We ran r²SCAN on HfTa3Al2C2 [P3m1] and found that its density is 11.25 g/cm^3, its average nearest-neighbor distance is 2.357 Å, its lattice parameter a is 3.112 Å, its cell parameter along the c axis is 14.06 Å and its average of the 3 shortest interatomic distances from the Ta site is 2.185 Å.
When TiNbN2 [P4/mmm] is calculated with GGA-PBEsol, the density is 7.053 g/cm^3, the average nearest-neighbor distance is 2.148 Å, the lattice parameter a is 3.041 Å, the cell parameter along the c axis is 4.296 Å and the average of the 6 shortest interatomic distances from the Ti site is 2.150 Å.
When CuPt-ordered In2SbAs [R3m] is calculated with GGA-PBEsol, the density is 5.651 g/cm^3, the average nearest-neighbor distance is 2.684 Å, the lattice parameter a is 4.455 Å, the cell parameter along the c axis is 21.86 Å and the average of the 4 shortest interatomic distances from the Sb site is 2.784 Å.
In experiments on unstrained RbBr (Fm-3m), the density is 3.35 g/cm³ (single crystal, 300 K). When B1 rubidium bromide (ε_biax = +1.5% in the (110) plane) is calculated with GGA-PBE, the density is 3.120 g/cm^3, the average nearest-neighbor distance is 3.516 Å, the shortest Br–neighbor distance in the first coordination shell is 3.516 Å, the maximum first-shell Br–neighbour separation r_max is 3.562 Å and the strain perpendicular to the (110) plane is -1.163 %.
We ran PBE+D3(BJ) on ordered MoS1.5Te0.5 [P3m1] and found that its density is 6.132 g/cm^3, its average nearest-neighbor distance is 2.458 Å, its lattice parameter a is 3.230 Å, its cell parameter along the c axis is 12.46 Å and its average of the 6 shortest interatomic distances from the Mo site is 2.484 Å.
We ran GGA-PBEsol on Ga3Al3N5As [Cm] and found that its density is 4.796 g/cm^3, its average nearest-neighbor distance is 1.952 Å, its lattice parameter a is 12.30 Å, its lattice constant b is 3.255 Å, its cell parameter along the c axis is 7.797 Å and its angle between the a and c axes of the conventional cell is 105.2 deg.
We ran GGA-PBEsol on Ba2NbPbO6 [P4/mmm] and found that its density is 7.280 g/cm^3, its average nearest-neighbor distance is 2.230 Å, its lattice parameter a is 4.219 Å, its cell parameter along the c axis is 8.594 Å and its average of the 12 shortest interatomic distances from the Ba site is 3.005 Å.
When MgZnSi2O6 [Cm] is calculated with r²SCAN, the density is 4.134 g/cm^3, the average nearest-neighbor distance is 1.730 Å, the lattice parameter a is 11.59 Å, the lattice constant b is 2.806 Å, the cell parameter along the c axis is 6.354 Å and the angle between the a and c axes of the conventional cell is 109.9 deg.
As measured, FeS (troilite, hexagonal, P-62c) has a density of 4.67 g/cm³. When FeS (iron(II) sulfide) [P63mc] is calculated with GGA-PBE (remark: doubtful), the density is 4.842 g/cm^3, the average nearest-neighbor distance is 2.131 Å, the lattice parameter a is 3.378 Å, the cell parameter along the c axis is 6.102 Å and the d_min(Fe–any atom) is 2.131 Å.
We ran GGA-PBE on NbCr2CN2 [P3m1] and found that its density is 7.123 g/cm^3, its average nearest-neighbor distance is 2.073 Å, its lattice parameter a is 2.804 Å, its cell parameter along the c axis is 8.113 Å and its average of the 6 shortest interatomic distances from the Cr site is 2.050 Å.
When W2CrOsO12 [Imm2] is calculated with GGA-PBEsol, the density is 6.321 g/cm^3, the average nearest-neighbor distance is 1.808 Å, the lattice parameter a is 7.437 Å, the lattice constant b is 7.468 Å, the cell parameter along the c axis is 7.586 Å and the average of the 5 shortest interatomic distances from the Os site is 1.846 Å.
When La2TiVO6 [P4/mmm] is calculated with GGA-PBE, the density is 6.445 g/cm^3, the average nearest-neighbor distance is 2.121 Å, the lattice parameter a is 3.937 Å, the cell parameter along the c axis is 7.857 Å and the average of the 6 shortest interatomic distances from the V site is 1.968 Å.
Experimentally, unstrained NaTaO3 (perovskite type, Pnma) has a density of 7.119 g/cm³ (X-ray cell volume). When cubic sodium tantalate [Pm-3m] (+3% uniaxial strain parallel to [001]) is calculated with GGA-PBE, the density is 6.482 g/cm^3, the average nearest-neighbor distance is 2.161 Å, the shortest Na–neighbor distance in the first coordination shell is 2.805 Å, the maximum first-shell Na–neighbour separation r_max is 2.853 Å and the mean ε_trans is -0.393 %.
When ordered PbS0.5Se0.5 [P4mm] is calculated with r2SCAN+rVV10, the density is 7.876 g/cm^3, the average nearest-neighbor distance is 2.950 Å, the lattice parameter a is 4.269 Å, the cell parameter along the c axis is 6.077 Å and the average of the 3 shortest interatomic distances from the Pb site is 2.997 Å.
As measured, HfSe2 (P-3m1) has a density of 7.46 g/cm³. We ran GGA-PBE on HfSe2 [P42/nmc] and found that its density is 7.734 g/cm^3, its average nearest-neighbor distance is 2.681 Å, its lattice parameter a is 4.621 Å, its cell parameter along the c axis is 6.765 Å and its average of the 2 shortest interatomic distances from the Se site is 2.681 Å.
When ZnCTe2 [R3m] is calculated with rev-vdW-DF2, the density is 6.259 g/cm^3, the average nearest-neighbor distance is 2.245 Å, the lattice parameter a is 3.729 Å, the cell parameter along the c axis is 21.98 Å and the average Zn-site bond length (first coordination sphere) is 2.001 Å.
In the lab, HfSiO4 (tetragonal, I41/amd) shows a density of 7 g/cm³ (298 K). When HfSiO4 (hafnium silicate) [P63mc] is calculated with GGA-PBE, the density is 3.207 g/cm^3, the average nearest-neighbor distance is 1.684 Å, the lattice parameter a is 5.834 Å, the cell parameter along the c axis is 9.505 Å and the average of the 4 shortest interatomic distances from the Hf site is 1.937 Å.
In experiments on WO3 (Pm-3m), a = 3.772 Å (powder). In experiments on WO3 (P21/c), the density is 7.16 g/cm³. We ran GGA-PBE on cubic tungsten trioxide and found that its density is 6.829 g/cm^3, its average nearest-neighbor distance is 1.917 Å, its lattice parameter a is 3.834 Å and its d_min(W–any atom) is 1.917 Å.
In the lab, CaPd2As2 (I4/mmm) shows a = 4.282, c = 10.088 Å (ThCr2Si2-type, collapsed tetragonal, powder XRD). When CaPd2As2 [I4/mmm] is calculated with GGA-PBE, the density is 6.868 g/cm^3, the average nearest-neighbor distance is 2.681 Å, the lattice parameter a is 4.357 Å, the cell parameter along the c axis is 10.26 Å and the average of the 16 shortest interatomic distances from the Ca site is 3.344 Å.
We ran GGA-PBE on RhCu2 [I4/mmm] and found that its density is 9.939 g/cm^3, its average nearest-neighbor distance is 2.583 Å, its lattice parameter a is 2.655 Å, its cell parameter along the c axis is 10.90 Å and its average of the 12 shortest interatomic distances from the Rh site is 2.647 Å.
When Ta2NbVSi4 [Pmmm] is calculated with GGA-PBE, the density is 8.435 g/cm^3, the average nearest-neighbor distance is 2.554 Å, the lattice parameter a is 3.489 Å, the lattice constant b is 4.614 Å, the cell parameter along the c axis is 7.559 Å and the average of the 12 shortest interatomic distances from the Ta site is 2.816 Å.
Experimentally, BaFeO3 (perovskite type) has a density of 6.303 g/cm³ (X-ray cell volume). When cubic BaFeO3 (AFM, alternating (110) planes) is calculated with GGA-PBE, the density is 6.365 g/cm^3 and the average nearest-neighbor distance is 2.152 Å.
When TaMo [R-3m] is calculated with GGA-PBE, the density is 13.19 g/cm^3, the average nearest-neighbor distance is 2.761 Å, the lattice parameter a is 3.092 Å, the cell parameter along the c axis is 12.64 Å and the average of the 12 shortest interatomic distances from the Ta site is 2.926 Å.
When La5Pb3Br [P63/mcm] is calculated with GGA-PBEsol, the density is 8.320 g/cm^3, the average nearest-neighbor distance is 3.238 Å, the lattice parameter a is 9.691 Å, the cell parameter along the c axis is 6.852 Å and the average of the 8 shortest interatomic distances from the Br site is 3.175 Å.